Q: What does r²SCAN give for AuCsGe2Cl6 (Pa-3, #205)?
A: The r2SCAN high-frequency relative permittivity is 3.23.

Q: What does DD-r²SCANH with spin-orbit coupling give for cesium gallium oxide (Cs3GaO3) (P21/c, #14)?
A: The calculated band gap is 5.47 eV.

Q: What does r²SCAN+U give for MnTi2O5 (P-1)?
A: The formation enthalpy is -2.98 eV atom⁻¹.

Measurements on BP (F-43m) find a static permittivity of 11 (cubic, 298 K).
Q: What does HSE give for zinc blende boron phosphide?
A: The low-frequency dielectric constant is 8.4.

Task: estimate the r²SCAN result for the (131) surface of Sc2WC3 (C2/m).
Answer: E_vac − E_F 3.99 eV

Q: What does r²SCAN+U give for titanium tungsten oxide (TiWO5) (P-1, #2)?
A: The K_0 is 136 GPa.

Q: What does HSE give for Si3B4O12 (F-43c, #219)?
A: The calculated band gap is 8.07 eV.

Task: estimate the r²SCAN result for Sc3RhO6 (R-3).
Answer: calculated direct gap E_g^dir 2.28 eV

Experimentally, Al2SiO5 (Pnma) has a band gap of 9.1 eV (single crystal, XPS valence edge plus core-level electron energy loss onset).
Q: What does HSE give for Al2SiO5 (R32, #155)?
A: The calculated direct gap E_g^dir is 7.62 eV.

Q: What does derived from displacements and Berry phases for the dielectric response (r²SCAN) give for yttrium titanium ruthenium oxide (YTiRuO6) (P21/m, #11)?
A: The wavenumber of the lowest infrared-active vibration is 86 cm^-1.

Task: estimate the HSE result for sodium lithium antimonide (NaLiSb2) (P21/c, #14).
Answer: calculated band gap 0.87 eV

Q: What does r²SCAN give for sodium beryllium silicide (Na2BeSi5) (I-42d, #122)?
A: The formation enthalpy is 0.04 eV atom⁻¹.